DFT results

## CaTbFe$_2$Si$_4$ (1 0 0) (Pm), without spin polarization
DFT-PBEsol results
surface energy: 1.4 J/m²

## hcp tungsten, without spin polarization
DFT-r2SCAN results
volume: 16 Å³ per atom
lab value: W (Im-3m): volume = 15.85 Å³/atom (298 K, diffraction)

## RhPt$_2$ (I4/mmm)
r²SCAN+rVV10 results
largest atomic moment: 1.12 μB
magnetisation: 0.51 T
size of the spin polarisation at Fermi level: 12 %
lead of parallel spins over the best other order: 7 meV per magnetic atom

## PbBi$_{15}$Mg$_8$Te$_{32}$ (Cm)
r²SCAN+rVV10 results
density: 6.97 g/cm³
energy above competing phases: 18 meV/atom
cohesive energy: 2.90 eV/atom
states at Fermi level: 0.13 per eV per atom

## Sr$_3$Ge$_2$ (1 1 0) (P4/mbm)
DFT-r2SCAN results
adsorption energy of whole CH4 in r2SCAN: -0.14 eV

## barium aluminate (BaAl$_2$O$_4$) (P2$_1$2$_1$2$_1$)
DFT-r2SCAN results
formation energy: -3.3 eV per atom
lab value: BaAl2O4 (hexagonal, P63): formation enthalpy = -2324.2 kJ/mol (298 K)

## Hf$_3$CoIrCuInSb$_2$ (P3m1)
DFT-HSE06 results
computed least direct gap: 1.33 eV
computed band gap with spin-orbit coupling: 0.82 eV

## Ni17CuSn4Te2Se2 (P4mm)
DFT-r2SCAN results
mean surface energy of the equilibrium shape: 0.51 J/m²
share of the equilibrium shape on its main form of face: 75 %
flatness of the equilibrium shape: 5.71
elongation of the equilibrium shape: 1
formation energy of a 5 nm particle: -0.058 eV per atom

## Pb3InRu4O14 (C2)
DFT-r2SCAN results
net magnetic moment: 0.0 μB per atom

## Mn(H2PO4)2 (C2/c)
r²SCAN+U+rVV10 results
largest atomic moment: 4.32 μB
magnetisation: 0.00 T
lead of parallel spins over the best other order: -3 meV per magnetic atom

## Cu$_3$Bi$_2$S$_2$ (I2$_1$3)
r²SCAN+rVV10 results
formation energy: 0.0 eV per atom

## TaOsIr$_2$ (P4/mmm)
DFT-r2SCAN results
computed band gap: 0.0 eV

## Na$_4$Mg$_4$RuBi$_3$ (P-1)
DFT-r2SCAN results
net magnetic moment: 0.0 μB per atom

## ordered Sc$_{1.5}$Al$_{0.5}$N (P6$_3$/mmc)
r²SCAN+rVV10 results
formation energy: -1.6 eV per atom

## YMnFeO$_4$ (Pnma)
DFT-r2SCAN results
elongation of the equilibrium shape: 1.11
flatness of the equilibrium shape: 1.05
share of the equilibrium shape on its main form of face: 39 %
mean surface energy of the equilibrium shape: 1.10 J/m²
formation energy of a 5 nm particle: -2.416 eV per atom
sphericity of the equilibrium shape: 0.92

## CuScO$_3$ (Pnma)
DFT-r2SCAN results
density: 5.32 g/cm³
cohesive energy: 5.46 eV/atom